First-principles data

Task: estimate the PBEsol result for BiCdCsBr₆ (P312, No. 149).
Answer: computed band gap 3.51 eV

Q: What does r²SCAN give for a (001)-oriented GaIrGe₂ surface (Cmcm, No. 63) (11.7 Å thick film)?
A: The computed band gap is 0.00 eV.

Task: estimate the BEEF-vdW result for a (110)-oriented ZnPd₄Sc₅ surface (P4/mmm, No. 123) (9.2 Å thick film).
Answer: computed band gap 0.00 eV

Q: What does HSE06 give for PbCaOPo (P4/nmm, No. 129)?
A: The computed band gap is 1.62 eV.

Q: What does HSE06 give for a (100)-oriented InCuY₄ surface (P2₁/m, No. 11) (10.4 Å thick film)?
A: The computed band gap is 0.00 eV.

Q: What does HSE06 give for a (100)-oriented Ti₂HfScSb₂ surface (I4mm, No. 107) (7.9 Å thick film)?
A: The computed band gap is 0.00 eV.

Q: What does HSE06 give for a (100)-oriented CdRb₂F₂Cl₂ surface (I4/mmm, No. 139) (11.4 Å thick film)?
A: The computed band gap is 5.01 eV.

Task: estimate the HSE06 result for a (11-20) film of BaAgSi (about 11 Å thick (on the ordered crystal's own axes), with Zn for the outermost Ag).
Answer: computed band gap 0.00 eV

Experiment gives PrSF (P4/nmm) an optical gap of 2.6 eV (tetragonal, PbFCl type, diffuse reflectance).
Task: estimate the PBEsol result for PrSF (P4/nmm, No. 129).
Answer: computed band gap 0.00 eV

Task: estimate the HSE06 result for a (110)-oriented YMg₂Sr surface (P4/mmm, No. 123) (11.1 Å thick film).
Answer: computed band gap 0.00 eV

Task: estimate the r²SCAN result for PtRhW (Imm2, No. 44).
Answer: computed band gap 0.00 eV

Task: estimate the r²SCAN result for a (001)-oriented HgTl₂Br₄ surface (C2/m, No. 12) (14.8 Å thick film).
Answer: computed band gap 2.48 eV

In experiments on bulk Bi0.5Y0.5VO4 (alloy, I41/amd), the band gap is 2.7 eV (diffuse reflectance onset).
Q: What does HSE06 give for a (100)-oriented V₂BiYO₈ surface (I4̄m2, No. 119) (3.6 Å thick film)?
A: The computed band gap is 4.65 eV.

Task: estimate the rev-vdW-DF2 result for a (010)-oriented RhTaGe surface (Pnma, No. 62) (7.7 Å thick film).
Answer: computed band gap 0.00 eV

Task: estimate the PBEsol+DMFT result for the (11-20) surface of Fe3Ga2 (R-3m) (6.1 Å film).
Answer: computed band gap 0.00 eV

Task: estimate the HSE06 result for a (100)-oriented Mo₅NbTa₂ surface (I4/mmm, No. 139) (6.7 Å thick film).
Answer: computed band gap 0.00 eV